[mBEEF] CdMg3SeTe3 (Amm2): atomic volume = 32 Å³ per atom
[r2SCAN+D3(BJ)] BiSeBr (P63mc): atomic volume = 32 Å³ per atom
[r2SCAN+SOC] Ga3AsSb2 (P3m1), at a pressure of 2 GPa: atomic volume = 26 Å³ per atom
[OFR2] TiAgZnAl (F-43m): atomic volume = 15 Å³ per atom
[r2SCAN] wurtzite MgS: atomic volume = 23 Å³ per atom; vs experimental value: MgS (Fm-3m): volume = 17.61 Å³/atom (diffraction)
[HISS] Hg5S4Te (I-4m2): atomic volume = 27 Å³ per atom
[LDA] Cs4Mg2Cd2As3P (Fmm2): atomic volume = 28 Å³ per atom
[GAM] BaPdTe (Cmcm): atomic volume = 32 Å³ per atom
[r2SCAN+SOC] AuCdAlS3 (Cm): atomic volume = 22 Å³ per atom
[LDA] Cr3N (P6322), under biaxial strain of -1.5% in the (0001) plane: atomic volume = 10 Å³ per atom
[LDA] MgY2B6 (P6/mmm): atomic volume = 11 Å³ per atom
[r2SCAN+D3(BJ)] TaPt2S3Se3 (Cm): atomic volume = 21 Å³ per atom
[HSE06] Cu2Sb (Fm-3m): atomic volume = 19 Å³ per atom; vs experimental value: Cu2Sb (P4/nmm): volume = 16.28 Å³/atom (diffraction)
[r2SCAN] YVS4 (I41/amd): atomic volume = 24 Å³ per atom
[r2SCAN] Cs2SrZn2SeS3 (Cm): atomic volume = 29 Å³ per atom
[PBEsol] AlB4P3As2 (R3m), at a pressure of 1.5 GPa: atomic volume = 14 Å³ per atom
[HSE06] Hg3Ag (Cmmm): atomic volume = 23 Å³ per atom
[N12] Sc4BiSb3Se4 (I4mm): atomic volume = 23 Å³ per atom
[SevenNet-0 (machine-learned potential)] LaYCu4 (F-43m): atomic volume = 18 Å³ per atom
[r2SCAN+rVV10] 3R graphite (C): atomic volume = 9 Å³ per atom; vs experimental value: volume = 8.74 Å³/atom (diffraction)
[HISS] Ba2Cd2Au4ZnHg (C222): atomic volume = 26 Å³ per atom
[LDA] Sr3Sc2O7 (I4/mmm): atomic volume = 14 Å³ per atom
[r2SCAN] Cd6Hg2Se5Te3 (P3m1): atomic volume = 31 Å³ per atom
[TPSSh] Ca4HgO5 (I4/m): atomic volume = 14 Å³ per atom
[PET-OMat-S (machine-learned potential)] SnB2Se4 (I422): atomic volume = 22 Å³ per atom
[r2SCAN] Li2PtO2 (Immm): atomic volume = 10 Å³ per atom
[PBEsol] Ag2Ga2TeS3 (C2): atomic volume = 23 Å³ per atom
[HSE06] ZrTiB4 (P6/mmm), 1 + 1 superlattice: atomic volume = 9 Å³ per atom
[PET-OMAD-S+D3(BJ) (machine-learned potential)] Zn3S2Se (P3m1): atomic volume = 20 Å³ per atom
[MS0] BaSiF6 (R-3m), +1% [0001] uniaxial strain: atomic volume = 13 Å³ per atom; vs experimental value: unstrained BaSiF6 (R-3m): volume = 13.08 Å³/atom (diffraction)
[optB88-vdW] Ba2IrO4 (I4/mmm), -1.5% [110] uniaxial strain: atomic volume = 16 Å³ per atom
[PBEsol] SnGe7C4 (P3m1), +0.5% [11-20] uniaxial strain: atomic volume = 16 Å³ per atom